Simulation summary

Calculations on Cr2P2O7 (C2/m) with r²SCAN yield a net magnetic moment of 0.00 μB/atom. With HSE06, we obtain for KCaP (P4/nmm) a net magnetic moment of 0.00 μB/atom. With r2SCAN+rVV10, we obtain for MnO(OH) (P21) a net magnetic moment of 0.00 μB/atom. Calculations on La2Cr2C3 (C2/m) with PBEsol yield a net magnetic moment of 0.00 μB/atom. With r2SCAN+U, we obtain for Co3Al3Cr2O12 (R3) a net magnetic moment of 0.30 μB/atom. With r2SCAN+rVV10, we obtain for Na2US3 (C2/m) (remark: the magnetic order is undecided) a net magnetic moment of 0.33 μB/atom. Calculations on Sm2ReOs3 (P6_3/mmc) with PBE (remark: 4f moments left out) yield a net magnetic moment of 0.00 μB/atom. With r²SCAN, we obtain for HfZrC2 (P4/mmm) a net magnetic moment of 0.00 μB/atom. With r²SCAN, we obtain for ScMn6Si6 (P6/mmm) a net magnetic moment of 0.00 μB/atom. Calculations on Fe3OCl6 (Amm2) with r2SCAN+U+rVV10 (remark: the magnetic order is undecided) yield a net magnetic moment of 0.40 μB/atom. Calculations on LiNi3O4 (C2/m) with r2SCAN+U yield a net magnetic moment of 0.12 μB/atom. With r²SCAN, we obtain for Ti3Fe5Si2 (P4/mbm) (remark: the magnetic order is undecided) a net magnetic moment of 0.36 μB/atom. Calculations on Li4VO4F (Cc) with r²SCAN yield a net magnetic moment of 0.00 μB/atom. With r2SCAN+rVV10, we obtain for Tl2BrCl (Pmn2_1) a net magnetic moment of 0.00 μB/atom. With r²SCAN, we obtain for Ac2CoNpO6 (P2_1/c) (remark: the magnetic order is undecided) a net magnetic moment of 0.60 μB/atom. Calculations on Li3BrCl2 (P-3m1) with HSE06 yield a net magnetic moment of 0.00 μB/atom. Calculations on Rb4CoH6 (Im-3m) with r²SCAN yield a net magnetic moment of 0.00 μB/atom. Calculations on Mn3ReO6 (P2_1/c) with r2SCAN+rVV10 yield a net magnetic moment of 0.09 μB/atom. With r2SCAN+rVV10, we obtain for Ba2TaO3N (I4mm) a net magnetic moment of 0.00 μB/atom. With r2SCAN+rVV10, we obtain for NaRhAs (P4/nmm) a net magnetic moment of 0.00 μB/atom. With r²SCAN, we obtain for GdLuAl4 (F-43m) a net magnetic moment of 1.31 μB/atom. Calculations on RbK2O(NO2) (I4cm) with r²SCAN yield a net magnetic moment of 0.00 μB/atom. Calculations on Heusler Co2NbGa with r2SCAN+rVV10 yield a net magnetic moment of 0.50 μB/atom. Experimentally, it has a saturation moment per atom of 0.4475 μB (10 K, magnetization). Calculations on Hf6B3Te4 (R-3m) with r2SCAN+rVV10 yield a net magnetic moment of 0.00 μB/atom.